GGA-PBEsol gives InAlPAs [Pmm2] an effective mass of electrons of 0.10 m_e.

PET-OMat-S (machine-learned potential) predicts that orthorhombic PtSi [Pnma] (-1.5% biaxial strain in the (001) plane) has a ΔE vs. the undeformed cell of 6.388 meV/atom and an avg. in-plane stress (+ = tension) of -4.580 GPa.

GGA-PBEsol predicts that tetragonal Al3P2As [I-4m2, No. 119] has a hole effective mass mh* harmonically averaged over directions of 0.305 m_e, a VRH shear modulus G of 43.58 GPa, an E_VRH of 111.0 GPa, a second-order elastic constant C11 of 149.0 GPa and a second-order elastic constant C12 of 34.80 GPa.

GFN1-xTB (tight binding) predicts that orthorhombic NbMo2WSe8 [Pmm2, No. 25] (under biaxial strain of -0.75% in the (010) plane) has an average volume per atom of 18.7 Å³ per atom.

GGA-PBE predicts that monoclinic LiMnSeTe [Cm, No. 8] (uniaxial [100] strain of +3%, laterally clamped) has a density of electronic states g(E) within roughly 0.4 eV on either side of the Fermi level of 0.219 states/eV per atom and a maximum spin magnetic moment on a single atom of 4.347 μ_B.

PBE+D3(BJ) predicts that InGaSSe [P-6m2] (remark: without LO-TO splitting) has a highest phonon wavenumber at q = 0 (without LO–TO splitting) of 316 cm-1.

GGA-PBE gives orthorhombic Ba2TiSnO6 [Pmm2, No. 25] (under biaxial strain of -1% in the (001) plane) a ΔE vs. the undeformed cell of 2.697 meV/atom and an avg. in-plane stress (+ = tension) of -2.927 GPa.

GGA-PBE gives trigonal Ga3PAs2 [P3m1, No. 156] a Debye temperature from elastic constants of 354.3 K.

GGA-PBEsol predicts that hexagonal WO3 [P6/mmm] (+0.8% uniaxial strain along [0001]) has a lattice parameter a of 7.404 angstrom, a length of lattice vector c of 3.839 angstrom, a crystallographic density Dx of 6.338 g/cm^3, an avg. NN distance rNN of 1.909 angstrom, a minimum first-shell coordination distance d_min of W of 1.906 angstrom and a maximum first-shell bond length around tungsten of 1.919 angstrom. Experiment gives unstrained WO3 (P21/c) a density of 7.16 g/cm³ (specific gravity). Experiment gives unstrained WO3 (P6/mmm) a = 7.298, c = 3.899 Å (diffraction).

DFT-LDA gives tetragonal ordered Sc0.5Al0.5N [P4/mmm, No. 123] (under biaxial strain of +2% in the (110) plane) (remark: doubtful) an average ε∞ of 9.884.

PBE+D3(BJ) gives Sn2S3Se [Cm] (Cm order with 42% unlike pairs) a formation energy per atom of -0.50 eV per atom.

GGA-PBEsol predicts that hexagonal LuS [P63/mmc, No. 194] has an average volume per atom of 19.2 Å³ per atom. In experiments on LuS (Fm-3m), the volume is 19.21 Å³/atom (diffraction).

WC gives LuScF6 [P-3m1] a formation energy per atom of -4.04 eV per atom.

GGA-PBE predicts that zinc-blende HfC [F-43m, No. 216] has a total energy with respect to the P63mc structure of 89.87 meV/atom.

HSE06+D3(BJ) predicts that InGa2As3 [P63mc] has a computed Eg (direct) of 0.389 eV.

mBJ gives CSiO4 [F-43m] an effective mass of electrons of 0.64 m_e.